DFT results

TlGaTe2 (thallium gallium telluride) (space group P3m1) by rVV10 → ΔHf -0.14 eV/atom
Hf2CO (space group P4/nmm), on the lattice of Hf2CN by LAK → N(E) within ~0.2 eV of EF 0.348 states/eV per atom
Al4GeHfO10 (space group Amm2), at p = 5 GPa by HSE06 → lattice parameter a 9.767 Å, b-axis lattice constant 3.567 Å, cell parameter along the c axis 9.349 Å, volumetric mass density 5.293 g/cm3, avg. NN distance rNN 1.836 Å, shortest bond length from Al to its first coordination sphere 1.781 Å
GeSeSO8 (space group Cm) by r2SCAN+D3(BJ) (remark: doubtful) → lattice parameter a 9.281 Å, b-axis lattice constant 6.949 Å
NiGeO3 (space group R-3) by PBEsol → ΔHf -1.29 eV/atom
BiCa2SbO6 (space group C2/m) by SevenNet-0+D3(BJ) (machine-learned potential) (remark: without LO-TO splitting) → highest optical phonon frequency at Γ 662 cm^-1
Al4MgSr (space group P6/mmm), uniaxial strain ∥ [11-20]: +2% by r2SCAN (remark: doubtful: the k-mesh, or the interpolation on it, may be too coarse) → volumetric mass density 2.695 g/cm3, avg. NN distance rNN 2.840 Å, shortest bond length from Sr to its first coordination sphere 3.425 Å, average transverse strain -0.699 %
Cd2ZnNi2Pd (space group I4mm) by WC (remark: doubtful: it includes the strain energy of another functional's geometry) → energy relative to the composition-weighted average of PdNi2Zn3 and PdNi2Cd3 in their P4/mmm forms 29.27 meV per atom
Cs5HF4 (space group C2/m) by SevenNet-l3i5 (machine-learned potential) → K0 15 GPa
AlNi2Mg (space group P4/mmm), uniaxial strain ∥ [110]: +0.75% by WC → calculated VBM–CBM gap 0.00 eV
fluorite-type In2Pt, +2.25% [110] uniaxial strain, lateral dimensions fixed by WC (remark: without LO-TO splitting) → highest optical phonon frequency at Γ 136 cm^-1
Cu3MgB (space group Pm-3m) by vdW-DF3-opt1 → K0 127 GPa
BiLu2Te (space group R-3m) by PBEsol → elastic stiffness c13 53.09 GPa, elastic stiffness c33 92.53 GPa, elastic stiffness c44 57.20 GPa, Poisson's ratio from the Hill-averaged bulk and shear moduli 0.276, vL (polycrystal) 3.304 km s⁻¹, speed of sound (shear waves, polycrystal) 1.839 km s⁻¹
IrTiGe (space group P-6m2), uniaxial strain ∥ [0001]: +1.5% by r2SCAN+SOC → mean atomic volume 15.1 Å3/atom
CuRu2Co (space group P4/mmm) by PBEsol+SOC → net magnetization 0.17 μB per atom
MoN2 (molybdenum dinitride) (space group P63/mmc), at p = 15 GPa by PBEsol → calculated VBM–CBM gap 1.05 eV
Rb2PdF6 (space group P-3m1) by BLYP (remark: doubtful) → average electron effective mass 5.21 m_0
BiSc2SbSe4Te2 (space group Cm) by HSE06+D3(BJ) → mean atomic volume 26.2 Å3/atom
ordered Mg2Si0.5Ge0.5O4 (space group I-4) by SevenNet-0 (machine-learned potential) → mean atomic volume 12.1 Å3/atom
TeOF2 (space group Pca21) by HSE06+D3(BJ) → ΔHf -1.66 eV/atom
CuO (cupric oxide) (space group P42/mmc), uniaxial strain ∥ [100]: -2.4% by HSE06 → calculated VBM–CBM gap 0.00 eV
Si3GeSn2 (space group I-4m2), biaxially strained by +3% in the (001) plane by GFN1-xTB (tight binding) → mean atomic volume 26.3 Å3/atom
Bi4Sb2S3 (space group P-3m1), +2.25% biaxial strain in the (0001) plane by r2SCAN+D3(BJ) (remark: without LO-TO splitting) → highest optical phonon frequency at Γ 211 cm^-1
ordered Ge0.625Sn0.375 (space group P-4m2) by HLE17 → N(E) within ~0.2 eV of EF 0.070 states/eV per atom
TiSn2S3Se3 (space group P3m1) by B1WC → calculated direct band gap 1.138 eV
Ta2Mo3 (space group Fmmm) by r2SCAN → mean atomic volume 16.5 Å3/atom
SnSrH6 (space group Fm-3m) by PBEsol → mean atomic volume 18.6 Å3/atom
Sn2PbSe3 (space group P-3m1) by r2SCAN → elastic stiffness c44 46.64 GPa, Poisson's ratio from the Hill-averaged bulk and shear moduli 0.250, vL (polycrystal) 3.722 km s⁻¹, speed of sound (shear waves, polycrystal) 2.148 km s⁻¹, elastic-constant Debye temperature TD 233.8 K
CuSrSi (space group P63/mmc) by r2SCAN+D3(BJ)-ATM → N(E) within ~0.2 eV of EF 0.645 states/eV per atom
SnGaBa2 (space group Amm2) by SevenNet-l3i5 (machine-learned potential) → softest optical mode frequency at q = 0 (negative if unstable) 48.47 cm^-1
Y3Ag2 (space group Cmmm) by r2SCAN → volumetric mass density 5.992 g/cm3, avg. NN distance rNN 2.930 Å, lattice parameter a 4.889 Å, b-axis lattice constant 14.54 Å, cell parameter along the c axis 3.761 Å, Ag-site bond length averaged over the 9 nearest neighbours 3.058 Å
rocksalt magnesium telluride by vdW-DF3-opt1 → mean atomic volume 25.8 Å3/atom; vs experiment: MgTe (P63mc): volume 33.00 Å³/atom (diffraction)